DFT results

monoclinic AlCu [Cm, monoclinic] was studied in BEEF-vdW, where its volume equals 14 Å³ per atom. In the lab, AlCu (C2/m) shows a volume of 14.03 Å³/atom (diffraction).
Within EAM (force field), orthorhombic Ti2CuAl5 [Cmmm, orthorhombic] is found to have a lowest optical phonon at the zone centre (negative if imaginary) of 98.90 cm⁻¹.
Within r2SCAN+D3(BJ)-ATM, MoSi2-type Au2Al (uniaxial strain ε = -0.8% along [110]) is found to have a volume of 16 Å³ per atom.
monoclinic Ca3Zr2TiN6 [C2/m, monoclinic] was studied in r2SCAN, where its formation energy equals -1.7 eV per atom.